Task: estimate the r2SCAN+rVV10 result for Cd4 Hg1 Te5 in I-4.
Answer: calculated Eg 0.83 eV
In experiments on Cd4 Hg1 Te5 (alloy, F-43m), the band gap is 1.05 eV (300 K, optical transmission).

Task: estimate the r²SCAN result for the (310) surface of K2AuBi in Cmcm.
Answer: surface formation energy 0.26 J/m²

Task: estimate the HSE06 result for Bi1 In1 O4 in Cmmm.
Answer: calculated minimum direct band gap 0.78 eV and calculated band-gap energy (incl. SOC) 0.83 eV

Q: What does r2SCAN+rVV10 give for a Ba2 In1 S5 Sb1(0 1 1) slab in Pnma?
A: The ionisation energy is 4.87 eV.